Simulation summary

Q: What does r2SCAN give for NiCo6Ag [P4/mmm]?
A: The atomic volume is 12 Å^3/atom.

Task: estimate the HSE06+D3 result for bcc Ar.
Answer: atomic volume 45 Å^3/atom

Q: What does PBEsol give for BiRhF6 [R-3]?
A: The atomic volume is 15 Å^3/atom.

Q: What does EAM (force field) give for Ag5Cu3 [P2/m] ((001) in-plane biaxial strain of -0.8%)?
A: The atomic volume is 15 Å^3/atom.

Q: What does PBEsol give for Al4CuRu [C2/m] (+3% axial strain in the [100] direction)?
A: The atomic volume is 14 Å^3/atom.

Q: What does r2SCAN give for Co2Mn2Y [I4/mmm] (remark: doubtful)?
A: The atomic volume is 16 Å^3/atom.

Task: estimate the PBEsol result for Be2Hg3S5 [R3m] (-1% axial strain in the [0001] direction).
Answer: atomic volume 21 Å^3/atom

Q: What does r2SCAN give for RuSn8 [P-62m]?
A: The atomic volume is 26 Å^3/atom.

Task: estimate the PBEsol result for Hf3NbRh12 [Im-3m] (2 GPa).
Answer: atomic volume 14 Å^3/atom

Task: estimate the r2SCAN result for Cd3Be2STe4 [Cm].
Answer: atomic volume 28 Å^3/atom

Task: estimate the MS2 result for As2Cu2Ge [I-42d].
Answer: atomic volume 18 Å^3/atom

Task: estimate the MS0 result for AgGaTe2 [I-42d] (at 1 GPa).
Answer: atomic volume 29 Å^3/atom
Experimentally, AgGaTe2 (I-42d) at ambient pressure has a volume of 29.51 Å³/atom (diffraction).